PBEsol run on CsCl-type NpAs (Pm-3m) finished: bulk modulus = 106 GPa [expt.: NpAs (Fm-3m): bulk modulus = 75.3 GPa (295 K, High-pressure X-ray diffraction)]
SevenNet-l3i5 (machine-learned potential) run on orthorhombic Mg₂Zn₆Se₃STe₄ (Fmm2) finished: bulk modulus = 49 GPa
PBEsol run on tetragonal Mn₄Al₃ (I4/mmm) finished: bulk modulus = 190 GPa
SG4 run on cubic NbRuNiAl (F-43m) finished: bulk modulus = 218 GPa